Simulation summary

Within GGA-PBE, CaBe2As2 [C2/m, monoclinic] is found to have a cell volume per atom of 17.8 Å3/atom.
H2Zn4AsPO10 [P1, triclinic] was studied in r²SCAN, where its cell volume per atom equals 11.2 Å3/atom.
fcc cobalt metal was studied in GGA-PBEsol, where its cell volume per atom equals 10.4 Å3/atom. Measurements on it find a volume of 11.17 Å³/atom (diffraction).
Within MACE-MPA-0 (machine-learned potential), Ga2AlAs2Sb [I-4m2] is found to have a cell volume per atom of 25.4 Å3/atom.
Within DFT-LDA, WSO2 [P4/mmm] is found to have a cell volume per atom of 16.5 Å3/atom.
CuInSe2 (copper indium selenide) [P3m1, trigonal] was studied in PET-MAD-S 1.6 (machine-learned potential), where its cell volume per atom equals 24.5 Å3/atom. In the lab, CuInSe2 (I-42d) shows a volume of 24.29 Å³/atom (diffraction).
Pb2SiGeO8 [Pm] was studied in DFT-LDA, where its cell volume per atom equals 10.9 Å3/atom.
In2Al3As4Sb [Cm] was studied in r²SCAN, where its cell volume per atom equals 26.2 Å3/atom.
NbMoO4 [P1, triclinic] was studied in DFT-LDA, where its cell volume per atom equals 11.3 Å3/atom.
orthorhombic CuS [Cmcm] was studied in PET-OMat-S (machine-learned potential), where its cell volume per atom equals 17.0 Å3/atom. Experimentally, it has a volume of 16.71 Å³/atom (8 K, diffraction).
TiP-type HfAs was studied in MACE-MPA-0 (machine-learned potential), where its cell volume per atom equals 20.0 Å3/atom.
Nb2W2S7Se [Pm, monoclinic] was studied in GFN1-xTB (tight binding), where its cell volume per atom equals 16.8 Å3/atom.